Task: estimate the DFT-LDA result for neutral Se_Te in rhombohedral ordered InTe0.5Se0.5 (R-3m) (28-atom supercell, referenced to the pure elements) (remark: doubtful: it includes the strain energy of another functional's geometry).
Answer: defect formation energy -0.19 eV

Task: estimate the DFT (PBEsol) result for the (10-10) surface plane of rhombohedral Au6GeSr (R-3m) (9.9 Å thick film).
Answer: WF 4.33 eV

Q: What does r²SCAN-L give for the (100) surface plane of tetragonal CaCuGa2Pd (I-4m2) (8.5 Å thick film) (remark: doubtful: it includes the strain energy of another functional's geometry)?
A: The E_surf is 0.97 J/m2.

Task: estimate the DFT (r2SCAN) result for In2Al2PSb3 (Pm).
Answer: lattice parameter along the a axis 7.562 Å, b lattice parameter 4.368 Å and c-axis length 7.620 Å

Q: What does DFT (PBEsol) give for the (11-20) surface of NaAcPo2 (R-3m) (4.8 Å film)?
A: The electron affinity (EA) is 2.91 eV.

Q: What does SG4 give for Ga_Al in cubic Al2CuIr (Fm-3m) (on 1 of 16 sublattice sites)?
A: The substitutional energy is 0.67 eV.

Q: What does hybrid DFT (HSE06) give for the (110) surface plane of tetragonal AlZr4 (I4/m) (19.8 Å thick film)?
A: The WF is 3.34 eV.

Q: What does DFT (r2SCAN) give for the (001) surface plane of monoclinic manganese metagermanate (7.7 Å thick film) (remark: not the ground state)?
A: The ionisation energy is 5.06 eV.

Q: What does r²SCAN+SOC give for Au_Pt (next to 3 Ca, 4 Pt, 3 Sn and 1 Y) in hexagonal CaPt4Sn2Y (P-6m2) (on 1 of 16 sublattice sites)?
A: The substitutional energy is 0.30 eV.

Task: estimate the DFT (PBEsol) result for Na_Sr (8-fold site) in monoclinic strontium orthosilicate (on 1 of 8 sublattice sites).
Answer: net magnetic moment of the simulation cell (spin only) 0.998 μB and maximum local spin moment 0.335 μB

Q: What does PET-OMAD-S (machine-learned potential) give for C_P in tetragonal BaP2V2 (I4/mmm) (on 1 of 10 sublattice sites)?
A: The substitutional energy is 1.79 eV.

Task: estimate the SCAN+rVV10 result for Ge substituting for Si in Ir3NiSi2 (P-4m2) (1 in 8) (remark: doubtful: it includes the strain energy of another functional's geometry).
Answer: substitutional energy 1.30 eV

Task: estimate the rev-vdW-DF2 result for Cu2CrSe4 (P-42m).
Answer: formation energy from the elements -0.25 eV per atom

Task: estimate the DFT-LDA result for neutral V_Se in 2H-niobium diselenide (24 atoms per supercell).
Answer: DOS within ~0.4 eV of E_F 0.564 states/eV per atom

Q: What does DFT-LDA give for neutral V_Ga (site 1 of 2) in trigonal ordered In0.25Ga0.5Al0.25P (P3m1) (32 atoms per supercell) (remark: doubtful)?
A: The computed largest spacing between adjacent energy levels near the Fermi level is 0.816 eV.

Task: estimate the PBE0 result for Ge_C in monoclinic AgCNO (P2_1/m) (dopant: Ge, 12.5%) (remark: doubtful: the cells may differ in a second way, such as a distortion that only some of them made, so their differences needn't come from the stated change).
Answer: computed largest spacing between adjacent energy levels near the Fermi level 3.954 eV and computed energy separation between the highest filled and lowest empty states 3.954 eV

Q: What does DFT (r2SCAN) give for Co_Ag in orthorhombic AgCu2PS4 (Pmn2_1) (on 1 of 4 sublattice sites)?
A: The net magnetic moment of the simulation cell (spin only) is 2 μB and the maximum local spin moment is 1.801 μB.

Task: estimate the DFT (PBEsol) result for monoclinic CuMnSrTe3 (P2_1/m).
Answer: mean atomic volume 26.0 A^3/atom

Q: What does DFT (r2SCAN) give for Mn_Cu in hexagonal Cu3Sn (P6_3/mmc) (dopant: Mn, 8.33%)?
A: The DOS within ~0.4 eV of E_F is 0.273 states/eV per atom, the spin polarisation of the electronic states near the Fermi level is -5.24 %, the net magnetic moment of the simulation cell (spin only) is 3.795 μB and the maximum local spin moment is 3.839 μB.

Task: estimate the r²SCAN+SOC result for tetragonal SZr3 (I-4) (remark: doubtful: it includes the strain energy of another functional's geometry).
Answer: formation energy from the elements -0.90 eV per atom

Task: estimate the DFT (PBEsol) result for Ta6CrGa (Pm-3).
Answer: Debye temperature from elastic constants 325.3 K

Q: What does r²SCAN+D3(BJ) give for orthorhombic ClScSe (Pmmn)?
A: The mean atomic volume is 24.6 A^3/atom.

Task: estimate the DFT (r2SCAN) result for the (100) surface of La3Ni (Pnma) (3.5 Å film).
Answer: DOS within ~0.2 eV of E_F 1.816 states/eV per atom

Q: What does DFT (PBEsol) give for a neutral Ni-on-Pt antisite (next to 6 Ni and 6 Pt) in CoPt4Ni3 (C2/m) (24-atom cell)?
A: The DOS within ~0.4 eV of E_F is 1.331 states/eV per atom, the spin polarisation of the electronic states near the Fermi level is -54.90 %, the net magnetic moment of the simulation cell (spin only) is 16 μB and the maximum local spin moment is 1.961 μB.

Task: estimate the LAK result for B4C2SeS (I-4).
Answer: mean atomic volume 9.5 A^3/atom

Task: estimate the GW (G0W0 from r²SCAN) result for the (100) surface plane of orthorhombic GeMgSr (Pnma) (7.8 Å thick film).
Answer: computed band gap 0.28 eV

Task: estimate the DFT (r2SCAN) result for trigonal BiCl6MgRb (P312).
Answer: lattice parameter along the a axis 6.818 Å and c-axis length 7.203 Å

Q: What does r²SCAN+SOC give for Ga_Zn in tetragonal Y3Zn (P4/mmm) (on 1 of 8 sublattice sites)?
A: The DOS within ~0.4 eV of E_F is 1.193 states/eV per atom.

Q: What does MACE-MPA-0 (machine-learned potential) give for chalcopyrite silver gallium telluride?
A: The elastic tensor component C44 is 20.69 GPa, the isotropic Poisson ratio (VRH) is 0.328, the longitudinal wave speed c_L in a polycrystal is 3.152 km s⁻¹, the S-wave velocity of the polycrystalline material is 1.595 km s⁻¹ and the Debye temperature from elastic constants is 168.1 K.
Experimentally, it has a longitudinal speed of sound of 2.99 km/s and a Debye temperature of 182 K (calorimetric, low-temperature heat capacity).

Q: What does r²SCAN+D3(BJ) give for trigonal PtSSe (P3m1)?
A: The DOS within ~0.4 eV of E_F is 0.126 states/eV per atom.

Task: estimate the sX-LDA result for a (100)-oriented film of Al2AsInP2 (about 8 Å thick, orientation given in the ordered crystal's axes, with nitrogen in place of the outermost arsenic).
Answer: computed band gap 0.73 eV

Q: What does OFR2 give for a neutral vanadium antisite on the Rh site (14-fold site) in tetragonal B2Rh5Sc2V (P4/mbm) (40 atoms per supercell) (remark: doubtful)?
A: The DOS within ~0.4 eV of E_F is 0.460 states/eV per atom, the spin polarisation of the electronic states near the Fermi level is 4.62 %, the net magnetic moment of the simulation cell (spin only) is 3.574 μB and the maximum local spin moment is 1.327 μB.